PBE+D3(BJ) predicts that AlB5P6 [P-62m] has a volume per atom of 16.3 Å³/atom. DFT (r2SCAN) gives GaIn2O6Y [R3, No. 146] a volume per atom of 12.2 Å³/atom. In experiments on InP (F-43m), the shear modulus is 34.3 GPa (isotropic average of measured elastic constants) and the Young's modulus is 89 GPa. PW91 gives WZ indium phosphide a Hill shear modulus of 31.05 GPa, an E_Hill of 79.55 GPa, a c11 of 105.1 GPa, a c12 of 42.93 GPa and a c13 of 32.27 GPa. DFT (PBE) predicts that ordered CdS0.5Se0.5 [P-4m2, No. 115] (-1.5% isotropic strain within the (110) plane) has a strain along the (110) plane normal of 2.073 %. PET-OMat-S+D3(BJ) (machine-learned potential) gives SnSSe [P3m1] (P3m1 order with 20% unlike pairs) a ΔHf of -0.45 eV atom⁻¹. DFT (PBEsol) predicts that ordered K0.5Li0.5TaO3 [R3, No. 146] (remark: doubtful: the result may have an error that comes from the set-up or the analysis) has an electron band mass of 1.32 mₑ. rev-vdW-DF2 predicts that Si7C4Ge3 [R3m] (at 6 GPa) has a cell length a of 2.999 angstrom, a unit-cell parameter c of 73.33 angstrom, a volumetric mass density of 4.033 g/cm^3, a ⟨dNN⟩ of 2.045 angstrom, a shortest center-to-vertex distance in the C coordination polyhedron of 1.839 angstrom and a longest C–X distance (X = first-shell neighbor) of 1.900 angstrom. DFT (PBE) predicts that ordered Sn0.75Si0.25C [P-43m, No. 215] (P-43m site ordering) has a cell length a of 4.902 angstrom, a volumetric mass density of 6.095 g/cm^3 and a ⟨dNN⟩ of 2.034 angstrom.